crystal & symmetry & functional & atomic volume [Å^3/atom] & observed \\
\hline
rock-salt CsF & Fm-3m & PBE0 & 28 & volume 27.11 Å³/atom (diffraction) \\
triclinic SrPb$_{2}$(PF$_{6}$)F$_{5}$ & P1, No. 1 & r²SCAN+rVV10 & 14 & - \\
triclinic MnTcO$_{3}$ & P$\bar{1}$, No. 2 & r²SCAN+U & 11 & - \\
triclinic TlInCl$_{2}$ & P$\bar{1}$, No. 2 & r²SCAN+rVV10 & 28 & - \\